{"compound": "LaLuAl2O6", "space_group": "R32", "method": "PBE", "computed direct gap E_g,dir [eV]": 4.920}
{"compound": "orthorhombic Pb2TiVS6", "space_group": "Pmm2", "system": "-0.8% equibiaxial strain in (001)", "method": "HSE06", "largest local spin magnetic moment μ_spin [μB]": 0.955}
{"compound": "orthorhombic MgZn2O3", "space_group": "Cmc21", "system": "Cmc21 ordered phase, 56% dissimilar pairs", "experiment": "MgZn2O3 (alloy, P63mc): band gap = 3.99 eV (film, optical transmission)", "method": "PBE", "computed direct gap E_g,dir [eV]": 1.500}
{"compound": "2H-WSSe", "method": "GFN1-xTB (tight binding)", "ΔE vs. P-6m2 order [meV/atom]": 3.746}
{"compound": "tetragonal Sr2ZrTiO6", "space_group": "I4/m", "system": "-1.5% equibiaxial strain in (110)", "method": "rigid-ion Morse (force field)", "E_strained − E_unstrained [meV/atom]": 6.084, "average in-plane normal stress (+ tensile, − compressive) [GPa]": -5.111}
{"compound": "LiFe6Ge4", "space_group": "R-3m", "experiment": "volume = 13.13 Å³/atom (diffraction)", "method": "PBE", "mean atomic volume [Å3/atom]": 13}
{"compound": "monoclinic MgCdZn2Se4", "space_group": "Pm", "method": "PBE", "conduction-band effective mass [mₑ]": 0.11}
{"compound": "MgSnO3", "space_group": "R32", "experiment": "MgSnO3 (phase not stated): optical gap = 3.38 eV (film, direct allowed, spray-deposited from 1:1 Mg:Sn solution, annealed at 500 C, Tauc plot)", "method": "r2SCAN", "computed bandgap energy [eV]": 3.1}
{"compound": "CoCl2", "system": "atomically thin sheet, uniaxial strain of +4% parallel to the shortest primitive vector, no Poisson relaxation", "method": "r2SCAN", "magnetization M [Bohr magnetons per atom]": 1.0}
{"compound": "orthorhombic PbZrO3", "space_group": "Amm2", "system": "-1.6% equibiaxial strain in (001)", "method": "r2SCAN", "remark": "doubtful", "E_strained − E_unstrained [meV/atom]": 6.816}
{"compound": "orthorhombic PtAgCuAl", "space_group": "Pmmm", "system": "ε_[010] = +1%, uniaxial", "method": "r2SCAN", "mean atomic volume [Å3/atom]": 14}
{"compound": "monoclinic InAl4Sb5", "space_group": "Cm", "method": "HSE06", "computed bandgap energy [eV]": 1.7}
{"compound": "rhombohedral Cr2S3", "space_group": "R-3", "experiment": "ordered moment = 1.72 μB (β, for Cr, 4.2 K, Cr I site)", "method": "AM05", "largest local spin magnetic moment μ_spin [μB]": 2.464}
{"compound": "orthorhombic HfZrO4", "space_group": "Cmmm", "system": "ε_[100] = +3%, uniaxial", "method": "PET-MAD-S 1.6 (machine-learned potential)", "E_strained − E_unstrained [meV/atom]": 13.04, "tension-positive uniaxial stress [GPa]": 10.76}
{"compound": "Cd2SeTe", "space_group": "P4/nmm", "system": "started as Pmn21", "method": "LDA", "remark": "doubtful: it includes the strain energy of another functional's geometry", "enthalpy of formation [eV per atom]": -0.3}
{"compound": "cubic Ca2TiSiO6", "space_group": "Fm-3m", "system": "+1.5% equibiaxial strain in (001)", "method": "r2SCAN", "density [g/cc]": 4.031, "average nearest-neighbor distance ⟨d_NN⟩ [Å]": 1.965, "minimum first-shell coordination distance d_min of O [Å]": 1.755, "longest O bond length in the first coordination shell [Å]": 1.959, "out-of-plane strain ε_⊥ for the (001) orientation [%]": -1.014}